goethite (FeO(OH)) (Pnma): theory against experiment

Volume. Calculations give 8.72 Å³/atom with r²SCAN+U, 8.65 Å³/atom with r2SCAN, 8.82 Å³/atom with PBE, 8.54 Å³/atom with r²SCAN+rVV10, 8.891 Å³/atom with SevenNet-0 (machine-learned potential), 8.61 Å³/atom with r²SCAN+U+rVV10 and 9.137 Å³/atom with MACE-MPA-0 (machine-learned potential). Measurements give 8.63 Å³/atom (273 K, diffraction) and 8.55 Å³/atom (298 K, diffraction).

Bulk modulus. Calculations give 124 GPa with r²SCAN+rVV10, 118 GPa with r2SCAN and 122 GPa with r²SCAN+U. In the lab it is 120 GPa (goethite, 298 K, second-order Birch-Murnaghan fit, K' fixed at 4, diamond anvil cell XRD), 111 GPa (compression to 24.5 GPa at room temperature) and 126 GPa (goethite, 298 K, second-order Birch-Murnaghan fit, K' fixed at 4, 0-32 GPa, high-pressure X-ray diffraction).

Néel temperature. Calculations give 364 K with r²SCAN+U. Experiment gives 400 K (goethite).

Formation energy. Calculations give -1.488 eV/atom with r²SCAN+U, -1.494 eV/atom with r²SCAN+U+rVV10, -1.155 eV/atom with PBE, -1.445 eV/atom with r2SCAN and -1.484 eV/atom with r²SCAN+rVV10. In the lab it is -133.6 kcal/mol, or -1.448 eV/atom (formation enthalpy, α, goethite), -558.1 kJ/mol, or -1.446 eV/atom (formation enthalpy, goethite, 298 K), -559.3 kJ/mol, or -1.449 eV/atom (formation enthalpy, goethite (α), 298 K) and -133.85 kcal/mol, or -1.4511 eV/atom (formation enthalpy, goethite, 298 K).

Density. Calculations give 4.181 g/cm³ with PBE, 4.23 g/cm³ with r²SCAN+U, 4.26 g/cm³ with r2SCAN, 4.28 g/cm³ with r²SCAN+U+rVV10 and 4.32 g/cm³ with r²SCAN+rVV10. Measurements give 4.28 g/cm³ (goethite (α)) and 4.3 g/cm³ (goethite (α), natural mineral).

Highest zone-center phonon (calculated without LO-TO splitting). Calculations give 3349 cm⁻¹ with r²SCAN+U. Experiment gives 3130 cm⁻¹ (powder, infrared) and 3082 cm⁻¹ (alpha, orthorhombic goethite, single crystal, 300 K, Raman).